Calculated properties

tetragonal MnNiAl$_2$ [P4/mmm, no. 123]
functional: r2SCAN
max. atomic moment: 3.00 μB
magnetic polarization J: 0.65 T
magnitude of the spin polarization at the Fermi level: 7 %
min(E$_{non}$-FM) − E$_{FM}$: 12 meV per magnetic atom
measured: Ni0.5Mn0.5Al (alloy, Pm-3m): saturation moment per atom = 0.385 μB (4 K, vibrating sample magnetometry)

tetragonal SrAu$_3$Ge [P4/nmm, no. 129], (101) slab
functional: r2SCAN
workfunction: 3.80 eV

orthorhombic V$_3$CP [Cmcm, no. 63], temperature: 300
functional: Boltzmann equation in r2SCAN
mean fractional phonon linewidth at T = 300 K from r²SCAN Boltzmann transport calculations: 0.82 %
r2SCAN BTE coherent share of κ$_{lat}$ at 300 K: 1.30 %

hexagonal magnesium stannide (Mg$_2$Sn) [P$\bar{6}$2m, no. 189], (20$\bar{2}$1) slab
functional: r2SCAN
surface energy σ: 0.67 J m⁻²

CoAs [P63/mmc]
functional: r2SCAN+rVV10
remark: the magnetic order is undecided
max. atomic moment: 0.43 μB
magnetic polarization J: 0.00 T
magnitude of the spin polarization at the Fermi level: 0.00 %
min(E$_{non}$-FM) − E$_{FM}$: -3 meV per magnetic atom

orthorhombic phosphoryl dibromide fluoride (POBr$_2$F) [Pnma, no. 62], (120) slab
functional: r2SCAN+rVV10
surface energy σ: 0.13 J m⁻²

orthorhombic Sr$_3$Au$_8$ [Immm, no. 71], (114) slab
functional: r2SCAN
surface energy σ: 0.61 J m⁻²

orthorhombic FeCoSi [Pnma, no. 62]
functional: r2SCAN
average volume per atom: 11.0 Å³ per atom